Calculations on rhombohedral BTO [R3m] with r²SCAN yield a maximum zone-center phonon frequency without the nonanalytic correction of 541 cm^-1, a frequency of the most intense Raman mode in the 120–400 cm⁻¹ range of 303 cm^-1, a Raman scattering efficiency of the strongest peak in the 120–400 cm⁻¹ range of 2410.0 10⁻⁹ per cm and steradian, a total Raman scattering efficiency in the 120–400 cm⁻¹ range (excluding LO modes) of 4581.1 10⁻⁹ per cm and steradian and an integrated intensity of the strongest Raman peak between 120 and 400 cm⁻¹ relative to the whole spectrum of 41 %. Experimentally, it has a highest zone-centre phonon of 522 cm⁻¹ (single crystal, Raman scattering).
Calculations on LiAl [Pm-3m] with r²SCAN yield a maximum zone-center phonon frequency without the nonanalytic correction of 419 cm^-1, a lowest optic-mode frequency ω_opt,min of 419 cm^-1 and an rms vibrational wavenumber of 296 cm^-1.
With r²SCAN, we obtain for CaGaAsF [R-3m] a maximum zone-center phonon frequency without the nonanalytic correction of 315 cm^-1, a strongest IR peak intensity normalized to the sum of all IR intensities of 36 %, an integrated molar absorption coefficient of the strongest IR line of 566 km/mol per formula unit and a volume-normalized sum of all IR mode intensities of 20.46 km/mol per Å³.
Calculations on K2Zn2AlAs3 (potassium zinc aluminum arsenide) [Pm] with r²SCAN yield a maximum zone-center phonon frequency without the nonanalytic correction of 357 cm^-1.
Calculations on LaAu3In3Sn intermetallic [Pmm2] with r²SCAN yield a maximum zone-center phonon frequency without the nonanalytic correction of 158 cm^-1, a lowest optic-mode frequency ω_opt,min of 27 cm^-1 and an in-phase vibration frequency of La and its periodic replicas of 61 cm^-1.
Calculations on K2TaO2(PO4) [Pnma] (window: 120 400) with r2SCAN+rVV10 yield a maximum zone-center phonon frequency without the nonanalytic correction of 1212 cm^-1.
Calculations on Lu2HgO2Br4 [C2/m] with r²SCAN yield a maximum zone-center phonon frequency without the nonanalytic correction of 567 cm^-1, a frequency of the most intense Raman mode in the 120–400 cm⁻¹ range of 190 cm^-1, a Raman scattering efficiency of the strongest peak in the 120–400 cm⁻¹ range of 594.4 10⁻⁹ per cm and steradian, a total Raman scattering efficiency in the 120–400 cm⁻¹ range (excluding LO modes) of 633.2 10⁻⁹ per cm and steradian and an integrated intensity of the strongest Raman peak between 120 and 400 cm⁻¹ relative to the whole spectrum of 56 %.
Calculations on SrNbVO6 [Cm] with r²SCAN yield a maximum zone-center phonon frequency without the nonanalytic correction of 902 cm^-1.
With r2SCAN+rVV10, we obtain for Cs2ThBr6 (cesium thorium bromide) [Fm-3m] a maximum zone-center phonon frequency without the nonanalytic correction of 193 cm^-1, a frequency of the most intense Raman mode in the 120–400 cm⁻¹ range of 193 cm^-1, a Raman scattering efficiency of the strongest peak in the 120–400 cm⁻¹ range of 182.2 10⁻⁹ per cm and steradian, a total Raman scattering efficiency in the 120–400 cm⁻¹ range (excluding LO modes) of 182.3 10⁻⁹ per cm and steradian and an integrated intensity of the strongest Raman peak between 120 and 400 cm⁻¹ relative to the whole spectrum of 29 %.
Calculations on Cs4(N3)3Br [P4/mbm] with r²SCAN yield a maximum zone-center phonon frequency without the nonanalytic correction of 2096 cm^-1, a Raman scattering efficiency of the strongest peak in the 120–400 cm⁻¹ range of 387.7 10⁻⁹ per cm and steradian, a total Raman scattering efficiency in the 120–400 cm⁻¹ range (excluding LO modes) of 808.5 10⁻⁹ per cm and steradian and an integrated intensity of the strongest Raman peak between 120 and 400 cm⁻¹ relative to the whole spectrum of 39 %.
Calculations on KBa2SnS4Cl [I4/mcm] with r2SCAN+rVV10 yield a maximum zone-center phonon frequency without the nonanalytic correction of 390 cm^-1, a frequency of the most intense Raman mode in the 120–400 cm⁻¹ range of 383 cm^-1, a Raman scattering efficiency of the strongest peak in the 120–400 cm⁻¹ range of 669.3 10⁻⁹ per cm and steradian, a total Raman scattering efficiency in the 120–400 cm⁻¹ range (excluding LO modes) of 1150.9 10⁻⁹ per cm and steradian and an integrated intensity of the strongest Raman peak between 120 and 400 cm⁻¹ relative to the whole spectrum of 45 %.
With r²SCAN, we obtain for Sc2Zr5Ir3 [P4/mbm] a maximum zone-center phonon frequency without the nonanalytic correction of 233 cm^-1, a lowest optic-mode frequency ω_opt,min of 37 cm^-1 and an in-phase vibration frequency of Sc and its periodic replicas of 151 cm^-1.
With r2SCAN+rVV10, we obtain for BeAl2S4 (beryllium aluminum sulfide) [I-4] a maximum zone-center phonon frequency without the nonanalytic correction of 552 cm^-1, a frequency of the most intense Raman mode in the 120–400 cm⁻¹ range of 246 cm^-1, a Raman scattering efficiency of the strongest peak in the 120–400 cm⁻¹ range of 381.8 10⁻⁹ per cm and steradian, a total Raman scattering efficiency in the 120–400 cm⁻¹ range (excluding LO modes) of 713.5 10⁻⁹ per cm and steradian and an integrated intensity of the strongest Raman peak between 120 and 400 cm⁻¹ relative to the whole spectrum of 50 %.
Calculations on CaCu5-type YNi5 with r²SCAN yield a maximum zone-center phonon frequency without the nonanalytic correction of 317 cm^-1, a lowest optic-mode frequency ω_opt,min of 92 cm^-1 and an in-phase vibration frequency of Y and its periodic replicas of 136 cm^-1.
With r²SCAN, we obtain for BaHfV2O8 (barium hafnium vanadium oxide) [P-3m1] a maximum zone-center phonon frequency without the nonanalytic correction of 989 cm^-1, a Raman scattering efficiency of the strongest peak in the 700–1400 cm⁻¹ range of 211.0 10⁻⁹ per cm and steradian, a total Raman scattering efficiency in the 700–1400 cm⁻¹ range (excluding LO modes) of 455.2 10⁻⁹ per cm and steradian and an integrated intensity of the strongest Raman peak between 700 and 1400 cm⁻¹ relative to the whole spectrum of 24 %.
Calculations on ZnIBr [P2221] with r2SCAN+rVV10 yield a maximum zone-center phonon frequency without the nonanalytic correction of 222 cm^-1, a frequency of the most intense Raman mode in the 120–400 cm⁻¹ range of 137 cm^-1, a Raman scattering efficiency of the strongest peak in the 120–400 cm⁻¹ range of 614.2 10⁻⁹ per cm and steradian, a total Raman scattering efficiency in the 120–400 cm⁻¹ range (excluding LO modes) of 638.0 10⁻⁹ per cm and steradian and an integrated intensity of the strongest Raman peak between 120 and 400 cm⁻¹ relative to the whole spectrum of 58 %.